BaI2·2H2O in C2/c / r2SCAN+rVV10 / calculated bandgap 4.49 eV
lithium cyanate (LiOCN) in R3m / DD-r2SCANH / calculated bandgap 8.59 eV
RbLiHfF6 in Cmcm / HSE06 / calculated bandgap 9.41 eV
ZrSe3 in P21/m / HSE06 / calculated bandgap 1.03 eV; vs expt.: band gap 1.1 eV (single crystal, 295 K, optical absorption)
lithium magnesium germanate (Li2MgGeO4) in Pmn2_1, start: r²SCAN / GW (G0W0 from r2SCAN) / calculated bandgap 7.21 eV; vs expt.: band gap 5.47 eV (orthorhombic Pmn2_1, powder, 300 K, diffuse reflectance spectroscopy)
NaCr2O4 in P-3 / r²SCAN / calculated bandgap 0.00 eV
SrMn2H6 in P6/mmm / r²SCAN / calculated bandgap 0.00 eV
BaMg2P2 in P-3m1 / r²SCAN / calculated bandgap 1.48 eV
Gd6O7NF in Cm / r²SCAN / calculated bandgap 2.58 eV
MgRuBr4 in Fdd2 / r2SCAN+rVV10 / calculated bandgap 1.04 eV
TiRuS2I2 in Imm2 / HSE06 / calculated bandgap 1.37 eV
macedonite (lead titanate) / r2SCANh / calculated bandgap 2.90 eV
La6YPd3 in P6_3mc / PBE / calculated bandgap 0.00 eV
matlockite-type barium fluoroiodide in P4/nmm / G0W0 with spin-orbit coupling / calculated bandgap 6.02 eV
Cu2MgAl2Te5 in C2 / HSE06 / calculated bandgap 2.23 eV
LiCoPO4 in Cc / r2SCAN+U / calculated bandgap 4.02 eV; vs expt.: LiCoPO4 (Pnma): optical gap 4.6 eV (powder, main absorption edge in diffuse reflectance)